Simulation summary

According to DFT-PBEsol, a freestanding sheet of WSSe has an electron affinity of 3.68 eV.

According to DFT-r2SCAN, a freestanding sheet of BP (P6₃/mmc) (1 monolayer) has an electron affinity of 4.19 eV.

According to HSE06@PBE, a freestanding sheet of WMoS₄ (Pm) (2L) (remark: doubtful) has an electron affinity of 3.76 eV.

According to DFT-PBE, a freestanding sheet of 1T-PtSe₂ (2L) has an electron affinity of 4.57 eV.

At the DFT-PBEsol level, a (001) film of Ba2SnO4 (about 13 Å thick, with Sr for the outermost Ba) shows an electron affinity of 2.03 eV.

According to DFT-PBEsol, a (11-20)-oriented surface of GaAlPSb (R3m) (4.1 Å thick layer) has an electron affinity of 4.30 eV.

According to HSE06@PBE, the (11-20) surface of alpha-LiGaO2 (R-3m) (5.8 Å film) has an electron affinity of 3.14 eV.

According to DFT (LDA), the (110) surface of rock-salt CaTe (Fm-3m) (20.0 Å film) has an electron affinity of 2.93 eV. As measured, CaTe (Fm-3m) has an electron affinity of 3.53 eV (temperature dependence of conductivity and thermionic emission).

According to HSE06@PBE, a (11-20)-oriented surface of wurtzite SnC (7.1-Å-thick slab passivated with hydrogen) has an electron affinity of 1.75 eV.

According to DFT-PBEsol, a (11-20)-oriented surface of rhombohedral CsGeCl₃ (R3m) (11.6 Å thick layer) has an electron affinity of 2.99 eV.

At the revPBE level, the (11-20) surface of GaAlSb2 (R3m) (8.8 Å film) shows an electron affinity of 3.67 eV.

At the optB88-vdW level, a freestanding sheet of MoSSe (Imm2) (2L) shows an electron affinity of 4.27 eV.

At the rev-vdW-DF2 level, a freestanding sheet of ZrNCl (R-3m) (2L) shows an electron affinity of 4.97 eV.

According to PBE+D3(BJ), a freestanding sheet of AgSbBr₄ (P2/m) (2L) has an electron affinity of 4.62 eV.

At the DFT (LDA) level, the Ge_B defect in a sheet of BN (site fraction 1/16) (remark: doubtful) shows an electron affinity of 4.52 eV.

At the DFT-PBEsol level, the (11-20) surface of SrIn2P2 (P63/mmc) (8.2 Å film) shows an electron affinity of 3.31 eV.

According to DFT-r2SCAN, a (010)-oriented surface of TiO₂-II (Pbcn) (11.2 Å thick layer) has an electron affinity of 4.43 eV. In experiments on TiO2 (rutile, P42/mnm), the electron affinity is 4 eV (single crystal, derived from Au barrier height, assuming effective mass 9 m0, Au Schottky barrier).

At the DFT-PBE level, the (11-20) surface of wurtzite InN (P63mc) (10.7 Å film) shows an electron affinity of 4.97 eV. Experimentally, InN (P63mc) has an electron affinity of 5.7 eV.

At the HSE06@PBE level, a freestanding sheet of W₃S₅Te (Cm) (1 monolayer) (remark: doubtful) shows an electron affinity of 2.96 eV.

According to DFT-PBEsol, a (11-20)-oriented surface of Ga₃AlAs₄ (P3m1) (6.0 Å thick layer) has an electron affinity of 4.55 eV.

At the DFT (LDA) level, a (010)-oriented surface of HfZrO₄ (P2₁/m) (7.1 Å thick layer) shows an electron affinity of 2.95 eV.

At the DFT-r2SCAN level, a freestanding sheet of rucklidgeite (PbBi₂Te₄) (R-3m) (1 monolayer) shows an electron affinity of 4.27 eV.

At the DFT-PBEsol level, a (11-20)-oriented surface of AlBNP (P3m1) (6.3 Å thick layer) shows an electron affinity of 3.46 eV.

According to DFT-PBEsol, a (001)-oriented surface of scheelite LaNbO₄ (5.7 Å thick layer) has an electron affinity of 2.63 eV.

According to revPBE, a freestanding sheet of Sn₄S₅Se₃ (remark: doubtful) has an electron affinity of 5.08 eV.

At the DFT-PBE level, a (100)-oriented surface of Al₄BSb₅ (Imm2) (8.4 Å thick layer) shows an electron affinity of 4.29 eV.

According to DFT-PBEsol, a freestanding sheet of MgGe₅O₆ (remark: doubtful) has an electron affinity of 3.29 eV.

According to PBE+D3(BJ), the (110) surface of SnSSe (Imma) (5.3 Å film) has an electron affinity of 4.61 eV.

At the rSCAN level, a (11-20)-oriented surface of wurtzite AlSb (8.7 Å thick layer) shows an electron affinity of 3.80 eV. Measurements on AlSb (zincblende, F-43m) find an electron affinity of 3.64 eV (300 K).

At the r2SCAN+D3(BJ) level, a (110)-oriented surface of CsCl-type CsBr (Pm-3m) (12.0 Å thick layer) shows an electron affinity of 0.69 eV.

According to RPBE, a freestanding sheet of Ta₂Rh₂TeS₇ (remark: doubtful) has an electron affinity of 4.83 eV.

According to DFT-PBEsol, the (110) surface of NaI (Fm-3m) (9.0 Å film) has an electron affinity of 2.42 eV. As measured, NaI (Fm-3m) has an electron affinity of 1.5 eV.